Simulation summary

Within HSE06, PtNi2CuCo4 (P4mm) (remark: doubtful: the cell isn't fully relaxed) is found to have a mean atomic volume of 12 A^3/atom. Ga₂CuFe (P4/mmm) was studied in SevenNet-0 (machine-learned potential), where its mean atomic volume equals 13 A^3/atom. Within PBEsol, NiPt₃ (P4/mmm) is found to have a mean atomic volume of 14 A^3/atom. NaLiB2C2 (P-6m2) (+1% uniaxial strain along [0001]) was studied in PBEsol, where its mean atomic volume equals 9 A^3/atom. In₂Ti₆N (P3̄m1) was studied in r2SCAN+SOC, where its mean atomic volume equals 16 A^3/atom. ZnRuCa₂O₆ (I4/m) was studied in r2SCAN+D3(BJ)-ATM, where its mean atomic volume equals 11 A^3/atom. Within OFR2, Ga₂In₂PSb₃ (P3m1) is found to have a mean atomic volume of 29 A^3/atom. Within LDA, Ni₄MnPtFe₂ (P4/mmm) is found to have a mean atomic volume of 11 A^3/atom. CClN (Imm2) was studied in LDA, where its mean atomic volume equals 19 A^3/atom. In the lab, CClN (Pmmn) shows a volume of 21.63 Å³/atom (diffraction). UCo4Al (F-43m) was studied in MACE-MPA-0 (machine-learned potential), where its mean atomic volume equals 13 A^3/atom. Within MACE-MPA-0 (machine-learned potential), SnNiCo (P6̄2m) is found to have a mean atomic volume of 14 A^3/atom. Experimentally, SnNiCo (P63/mmc) has a volume of 12.76 Å³/atom (diffraction). Within r2SCAN, Mg4Zn3O7 (R-3m) is found to have a mean atomic volume of 9 A^3/atom. Within r2SCAN+rVV10, Re₃SSe₅ (Cm) is found to have a mean atomic volume of 20 A^3/atom. Mn₂MgB₂ (I4/mmm) was studied in TM, where its mean atomic volume equals 10 A^3/atom. C₄H₈N₂O₃ (P2₁) (pressure: 2 GPa) was studied in HSE06+D3, where its mean atomic volume equals 7 A^3/atom. Measurements on C4H8N2O3 (P21) at ambient pressure find a volume of 8.03 Å³/atom (90 K, diffraction). PbLu (I4₁/amd) was studied in PBEsol, where its mean atomic volume equals 26 A^3/atom. Ru₅AgCo₄ (P4/mmm) (+1% axial strain in the [100] direction) was studied in PBEsol, where its mean atomic volume equals 12 A^3/atom. Within PBEsol, MgCdZn4O6 (P3) (+1.5% biaxial strain in the (0001) plane) is found to have a mean atomic volume of 13 A^3/atom. zirconium disulphide (P6̄m2) was studied in r2SCAN+D3(BJ), where its mean atomic volume equals 23 A^3/atom. MoTiS₂Se₂ (P3m1) (+1.5% axial strain in the [112̄0] direction) was studied in HSE06+D3(BJ), where its mean atomic volume equals 19 A^3/atom. CuNi₂Ru₃ (P4mm) (under biaxial strain of -1.5% in the (001) plane) was studied in PET-OMAD-S (machine-learned potential), where its mean atomic volume equals 12 A^3/atom. Within r2SCAN, V2WRu3Si3 (Amm2) is found to have a mean atomic volume of 14 A^3/atom. SnCu₂SeS₂ (Cc) was studied in PET-OMAD-S (machine-learned potential), where its mean atomic volume equals 21 A^3/atom. Within r2SCAN+rVV10, Ni₃Pt₄Ir (I4/mmm) is found to have a mean atomic volume of 13 A^3/atom.